Calculated properties

In₂NNi₄Pt₂ (space group P4/mmm), (112) surface, spin-paired calculation / r²SCAN / electron work function: 4.81 eV
Hf₅MgN₆ (space group C2/m), (10-1) surface / r²SCAN / electron work function: 1.83 eV
B₆La (space group Pm-3m), (111) surface / r²SCAN / electron work function: 3.81 eV; vs experiment: work function = 2.8 eV (single crystal, (111) face, 300 K, field-emission retarding potential)
GePt₆Rh (space group Cmcm), (191) surface / r²SCAN / electron work function: 5.42 eV
CPaSi₂V₂ (space group P4/mmm), (103) surface / r²SCAN / electron work function: 3.52 eV
Pd2Te3S (space group P63/mmc), (0001) surface / r²SCAN+rVV10 / electron work function: 4.95 eV
CaFe₄Pt₂ (space group P4₂/mnm), (100) surface / r²SCAN / electron work function: 2.91 eV
FeB-type HfSi (space group Pnma), (110) surface / r²SCAN / electron work function: 3.75 eV
Mn₂SiW (space group Fm-3m), (211) surface, spin-paired calculation / r²SCAN / electron work function: 4.29 eV
Ni5AlSi (space group P4/mmm), (312) surface / r²SCAN / electron work function: 4.61 eV
AlBeFe₄Ti₂ (space group P4/mmm), (111) surface / r²SCAN / electron work function: 3.74 eV
B₂HTeTi₄W (space group I4/mcm), (001) surface / r²SCAN / electron work function: 3.73 eV
Cu₃N₈S₆Zr₈ (space group R-3m), (0001) surface / r²SCAN / electron work function: 5.09 eV
Ba4Nd2Cu5TaO14 (space group P4/mmm), (112) surface / r²SCAN / electron work function: 4.25 eV
B₅BeTa₃ (space group P-62m), (30-32) surface / r²SCAN / electron work function: 4.38 eV
Lu₂N₂Zr (space group P-3m1), (10-12) surface / r²SCAN+rVV10 / electron work function: 2.90 eV